Computed values

MgCaTe2 in P4/mmm was studied in BLYP (remark: without LO-TO splitting), where its maximum zone-center phonon frequency (no LO-TO splitting) equals 172 cm⁻¹.

Within r2SCAN, Nb2TiSiC4 in P3m1 (+2.4% uniaxial strain along [11-20]) (remark: without LO-TO splitting) is found to have a maximum zone-center phonon frequency (no LO-TO splitting) of 729 cm⁻¹.

Within PBEsol, HfTiNbZn in P4mm (remark: without LO-TO splitting) is found to have a maximum zone-center phonon frequency (no LO-TO splitting) of 248 cm⁻¹.

Sc2AlN3 in P-3m1 (biaxially strained by +2.4% in the (0001) plane) was studied in r2SCAN (remark: without LO-TO splitting), where its maximum zone-center phonon frequency (no LO-TO splitting) equals 688 cm⁻¹.

Within PET-OMAD-S (machine-learned potential), YHfCu4 in P4/mmm (remark: without LO-TO splitting) is found to have a maximum zone-center phonon frequency (no LO-TO splitting) of 202 cm⁻¹.

Within PET-OMat-S (machine-learned potential), KCoO2 in P4/nmm (+2% biaxial strain in the (001) plane, other dimensions held) (remark: not the ground state; without LO-TO splitting) is found to have a maximum zone-center phonon frequency (no LO-TO splitting) of 743 cm⁻¹.

ordered Si0.5Ge0.5 in P-6m2 was studied in PET-OMAD-S (machine-learned potential) (remark: without LO-TO splitting), where its maximum zone-center phonon frequency (no LO-TO splitting) equals 447 cm⁻¹. When Si0.5Ge0.5 (diamond-type random alloy, Fd-3m) is measured, the highest zone-centre phonon is 490 cm⁻¹ (film, 300 K, Raman scattering).

ScHfMo4 in F-43m was studied in HSE06 (remark: without LO-TO splitting), where its maximum zone-center phonon frequency (no LO-TO splitting) equals 318 cm⁻¹.

Within HSE06, YAuP in P-6m2 (remark: without LO-TO splitting) is found to have a maximum zone-center phonon frequency (no LO-TO splitting) of 303 cm⁻¹.

Ca2FeO3 in Immm was studied in PBEsol (remark: without LO-TO splitting), where its maximum zone-center phonon frequency (no LO-TO splitting) equals 692 cm⁻¹.

Cs2AgGaCl6 in Fm-3m was studied in r2SCAN (remark: without LO-TO splitting), where its maximum zone-center phonon frequency (no LO-TO splitting) equals 283 cm⁻¹.

Bi2AsS in R-3m was studied in r2SCAN (remark: without LO-TO splitting), where its maximum zone-center phonon frequency (no LO-TO splitting) equals 167 cm⁻¹.

Within HSE06, TlNaTeBr4Cl2 in C2 (in the KNaTeBr4Cl2 lattice) (remark: without LO-TO splitting) is found to have a maximum zone-center phonon frequency (no LO-TO splitting) of 250 cm⁻¹.

Within r2SCAN+D3(BJ), Al2Te2BrI in Cm (remark: without LO-TO splitting) is found to have a maximum zone-center phonon frequency (no LO-TO splitting) of 439 cm⁻¹.

La3SnO in Pm-3m (+1.6% biaxial (001) strain at constant perpendicular cell length) was studied in LDA (remark: without LO-TO splitting), where its maximum zone-center phonon frequency (no LO-TO splitting) equals 367 cm⁻¹.

Al2WO6 in P-31m (-3.6% biaxial strain in the (0001) plane, other dimensions held) was studied in PBEsol (remark: without LO-TO splitting), where its maximum zone-center phonon frequency (no LO-TO splitting) equals 942 cm⁻¹.

InGa5NPBi4 in Pmm2 (on the lattice of InGa5NPSb4) was studied in r2SCAN (remark: without LO-TO splitting), where its maximum zone-center phonon frequency (no LO-TO splitting) equals 605 cm⁻¹.

Mg4N2BrI in R-3m was studied in PET-MAD-S 1.6 (machine-learned potential) (remark: without LO-TO splitting), where its maximum zone-center phonon frequency (no LO-TO splitting) equals 536 cm⁻¹.

Within r2SCAN+D3(BJ), AlTe in R3m (P = 8 GPa) (remark: without LO-TO splitting) is found to have a maximum zone-center phonon frequency (no LO-TO splitting) of 497 cm⁻¹.

Within PET-MAD-S 1.6+D3(BJ) (machine-learned potential), stannite-type Cu2HgSiTe4 (biaxially strained by +2% in the (110) plane) (remark: without LO-TO splitting) is found to have a maximum zone-center phonon frequency (no LO-TO splitting) of 339 cm⁻¹.

Ga5N2As3 in Imm2 was studied in PET-MAD-S 1.6 (machine-learned potential) (remark: without LO-TO splitting), where its maximum zone-center phonon frequency (no LO-TO splitting) equals 613 cm⁻¹.

Cs2ZrCl6 in P-3m1 ([1-100] axis strained by +1.5%, remaining dimensions unchanged) was studied in HSE06 (remark: without LO-TO splitting), where its maximum zone-center phonon frequency (no LO-TO splitting) equals 319 cm⁻¹.

Cu3Au-type VIr3 (P = 9 GPa) was studied in HSE06 (remark: without LO-TO splitting), where its maximum zone-center phonon frequency (no LO-TO splitting) equals 204 cm⁻¹.

Within PBEsol, Hf3ScP4 in P3m1 (remark: without LO-TO splitting) is found to have a maximum zone-center phonon frequency (no LO-TO splitting) of 380 cm⁻¹.

Within LDA, CsTlCaBrI3 in Imm2 (remark: without LO-TO splitting) is found to have a maximum zone-center phonon frequency (no LO-TO splitting) of 264 cm⁻¹.

Ta2Au in Fmmm was studied in PET-OMat-S (machine-learned potential) (remark: without LO-TO splitting), where its maximum zone-center phonon frequency (no LO-TO splitting) equals 172 cm⁻¹.

L12 Fe3Ga in Pm-3m (under +1.5% shear between [001] and [110]) was studied in HSE06 (remark: without LO-TO splitting), where its maximum zone-center phonon frequency (no LO-TO splitting) equals 300 cm⁻¹.

Within r2SCAN, CdAg2TiS4 in I-4 (remark: without LO-TO splitting) is found to have a maximum zone-center phonon frequency (no LO-TO splitting) of 401 cm⁻¹.

TaMoCuPt in Pmmm was studied in MACE-MPA-0 (machine-learned potential) (remark: without LO-TO splitting), where its maximum zone-center phonon frequency (no LO-TO splitting) equals 206 cm⁻¹.

Ag2O3 in Fdd2 (-3% biaxial (100) strain at constant perpendicular cell length) was studied in r2SCAN (remark: without LO-TO splitting), where its maximum zone-center phonon frequency (no LO-TO splitting) equals 618 cm⁻¹.

Within HSE06, SrMgPtGe2 in I-4m2 (remark: without LO-TO splitting) is found to have a maximum zone-center phonon frequency (no LO-TO splitting) of 288 cm⁻¹.

BiGaSb2S6 in R3m was studied in r2SCAN+D3(BJ) (remark: without LO-TO splitting), where its maximum zone-center phonon frequency (no LO-TO splitting) equals 301 cm⁻¹.